| formula | symmetry | system | method | remark | V/N [Å^3/atom] | lab value |
|---|---|---|---|---|---|---|
| tetragonal K$_2$FeGeTe$_4$ | I-42m, tetragonal | uniaxial strain ε = +1% along [001] | r²SCAN+rVV10 | - | 31.9 | - |
| Cu5Sn | C2 | - | mBEEF | - | 13.0 | - |
| monoclinic SiO$_2$ | P2$_1$/c, monoclinic | -0.75% biaxial strain parallel to (100) | Vashishta (force field) | - | 13.9 | unstrained SiO2 (P3221): volume = 12.56 Å³/atom (298 K, diffraction) |
| SnBr2 | C2/m | - | rVV10 | - | 32.0 | - |
| hexagonal NiCu$_2$Sn$_2$ | P-6m2, hexagonal | - | r²SCAN+rVV10 | - | 16.0 | - |
| rhombohedral MgCd$_2$CoO$_4$ | R3m, rhombohedral | - | r²SCAN | not the ground state | 13.9 | - |
| tetragonal Ca$_2$PtH$_4$ | I4/mmm, tetragonal | - | LAK | - | 12.6 | - |
| BaTiN2 | P4/nmm, no. 129 | - | r²SCAN | - | 16.0 | - |
| Cd2Hg2SSeTe2 | Cmm2 | - | LDA | - | 29.6 | - |
| trigonal SnGeSi$_4$ | P3m1, trigonal | - | LDA | - | 22.2 | - |
| rhombohedral In$_2$Al$_3$As$_3$P$_2$ | R3m, rhombohedral | pressurized to 3 GPa | MS-B86bl | - | 23.5 | - |
| tetragonal K$_2$GeCl$_6$ | I4/m, tetragonal | - | MACE-MPA-0 (machine-learned potential) | - | 28.7 | - |